DFT (PBE) predicts that an atomically thin sheet of ordered MoSeTe<sub>0.25</sub>S<sub>0.75</sub> (remark: doubtful) has an IP of 5.32 eV.
DFT-LDA gives the (1 0 0) facet of YZnAsO in #129 (5.9 Å thick film) an IP of 3.68 eV.
r2SCAN meta-GGA predicts that an atomically thin sheet of ordered SnS<sub>0.5</sub>Se<sub>0.5</sub> in #26 (2L) (remark: doubtful) has an IP of 4.61 eV.
PBE0@PBE predicts that an atomically thin sheet of SnS<sub>2</sub> has an IP of 7.75 eV.
DFT-LDA gives the (11-20) facet of AlBN<sub>2</sub> in #156 (7.1 Å thick film) an IP of 5.27 eV.
optB86b-vdW gives an atomically thin sheet of ordered In<sub>0.5</sub>Ga<sub>0.5</sub>Se in #8 (2L) an IP of 5.69 eV.
HSE06@PBE predicts that a sheet of CdBrI in P3m1 (1 layer) (remark: doubtful) has an IP of 7.04 eV.
HSE06 hybrid DFT predicts that a sheet of HfPt3S3Te2Se3 (remark: doubtful) has an IP of 5.33 eV.
vdW-DF-C09 gives the (11-20) facet of AuCrO<sub>2</sub> in #166 (6.1 Å thick film) an IP of 4.43 eV.
vdW-DF2 predicts that the (10-10) facet of wurtzite CdS (7.3 Å thick film) has an IP of 6.20 eV. Measurements on CdS (P63mc) find an ionisation energy of 7.26 eV (photoemission).
HSE06@PBE predicts that an atomically thin sheet of orthorhombic GeS in #62 (2L) has an IP of 5.31 eV. As measured, GeS (orthorhombic (GeS-type, Pnma)) has an ionisation energy of 5.7 eV (photoemission).
DFT (PBE) predicts that a sheet of WMo3SSe7 in Cm (2 layers) (remark: doubtful) has an IP of 5.24 eV.